At the rev-vdW-DF2 level, trigonal Sn<sub>2</sub>SeCTe<sub>5</sub> [P3m1] (at 2 GPa) shows an average volume per atom of 26.5 Å³ per atom.
According to PBEsol, cubic SrI<sub>2</sub> (strontium diiodide) [Fm-3m] (-1.5% (001) biaxial strain) has a calculated bandgap energy of 2.97 eV.
According to r2SCAN+D3(BJ), CdI2-type hafnium(IV) selenide (at 4 GPa) has an average volume per atom of 23.0 Å³ per atom.
At the WC level, tetragonal Ba<sub>3</sub>Hf<sub>3</sub>Al<sub>2</sub> [P-4m2] (at 3 GPa) shows a calculated bandgap energy of 0.00 eV.
According to rev-vdW-DF2, hexagonal In<sub>2</sub>SeS [P-6m2] has an average volume per atom of 28.5 Å³ per atom.
According to PBEsol, wurtzite gallium(III) antimonide has an isotropic shear modulus μ (Hill approximation) of 27.63 GPa, a polycrystalline Young's modulus (Hill) of 69.19 GPa, a c<sub>11</sub> of 90.98 GPa, a c<sub>12</sub> of 33.86 GPa, a c<sub>13</sub> of 17.15 GPa and a c<sub>44</sub> of 21.37 GPa. Experimentally, GaSb (cubic, F-43m) has a Young's modulus of 76 GPa (298 K). Experimentally, GaSb (zincblende, F-43m) has a shear modulus of 35.4 GPa (isotropic polycrystal average).
According to PBE, TiCrIr₂B₂ [P6̄2m] has an a of 8.583 Å and a c-axis length of 3.187 Å. Experimentally, TiCrIr2B2 (P-62m) has a = 8.55 Å (X-ray diffraction).
According to HSE06@PBE, a sheet of WMoS2Se2 (+2.25% biaxial strain in its plane) has a calculated lowest direct bandgap of 1.784 eV.